First-principles data

In experiments on Ag3In (Pm-3m), the volume is 17.79 Å³/atom (diffraction). We ran WC on alpha′-Ag₃In (Pm3̄m) and found that its V/N is 18.1 A^3/atom.
Experiment gives ZrGeO4 (I41/a) a volume of 10.41 Å³/atom (diffraction). We ran PET-OMat-S (machine-learned potential) on tetragonal ZrGeO₄ (I4₁/a) and found that its V/N is 10.8 A^3/atom.
When orthorhombic ordered TaAs₀.₅P₀.₅ (Imm2) is calculated with DFT-r2SCAN (remark: doubtful), the e-ph coupling constant is 0.044 and the average distance an electron travels between collisions at 300 K is 49.35 nm.
We ran mBEEF on orthorhombic ZrV₂C (Cmcm) (on the lattice of NbV2C) and found that its theoretical bandgap energy is 0.00 eV.
When monoclinic ordered Ga₀.₈Al₀.₂As₀.₄Sb₀.₆ (Cm) is calculated with MACE-MPA-0+D3(BJ) (machine-learned potential), the bulk modulus B_0 is 59 GPa.
Measurements on unstrained ZnTe (P63mc) find a volume of 27.59 Å³/atom (diffraction). We ran rev-vdW-DF2 on hexagonal ZnTe (P6₃mc) (-2.4% biaxial strain in the (10-10) plane) and found that its V/N is 28.7 A^3/atom.
We ran DFT-PBEsol on tetragonal Hf₃TaPd₂ (P4mm) and found that its single-crystal elastic constant C33 is 174.7 GPa, its single-crystal elastic constant C44 is 78.32 GPa, its isotropically averaged Drude plasma energy is 3.705 eV, its free-carrier plasma energy in the ab plane is 3.940 eV, its c-axis Drude plasma frequency is 3.182 eV and its ⟨ρλ⟩ (orientational average) is 17.13 10⁻¹⁶ Ω m².
When trigonal InSiS₃ (P3̄1m) is calculated with HSE06+D3(BJ), the single-crystal elastic constant C33 is 43.83 GPa, the single-crystal elastic constant C44 is 9.53 GPa, the maximum zone-centre vibrational frequency of the computational cell is 611.1 cm-1 and the Hill-averaged Poisson ratio is 0.261.
When tetragonal SrTiPt (P4/nmm) is calculated with DFT-HSE06, the theoretical bandgap energy is 0.00 eV.
When trigonal TaHf₄VC₃ (P3m1) (on the lattice of TaNb4VC3) is calculated with DFT-HSE06 (remark: doubtful), the mean density of states in a window of roughly ±0.2 eV centred on E_F is 0.620 states/eV per atom.
We ran PET-OMat-S (machine-learned potential) on triclinic CaMg₃Bi₂N₆ (P1) and found that its lowest zone-center optical phonon frequency (negative if imaginary) is 95.35 cm-1.
When Zr2CN (I41/amd) is calculated with BEEF-vdW, the mean density of states in a window of roughly ±0.2 eV centred on E_F is 0.245 states/eV per atom.
When rhombohedral ordered Sn₀.₅Ge₁.₅O₃ (R3) is calculated with r²SCAN+rVV10, the V/N is 14.2 A^3/atom.
When trigonal Hf₃MnP₄ (P3m1) is calculated with DFT-r2SCAN, the V/N is 16.4 A^3/atom.
When rhombohedral AuYTe₂ (R3m) (on the lattice of AgYTe2) is calculated with r²SCAN+D3(BJ), the mean density of states in a window of roughly ±0.2 eV centred on E_F is 0.046 states/eV per atom.
When rhombohedral CsNa₂LaI₆ (R3) is calculated with PET-OMat-S (machine-learned potential), the single-crystal elastic constant C44 is 3.49 GPa, the Hill-averaged Poisson ratio is 0.332, the speed of sound (longitudinal, polycrystalline) is 1.939 km/s, the transverse acoustic velocity v_T in polycrystalline form is 0.972 km/s and the θ_D from elastic constants is 89.61 K.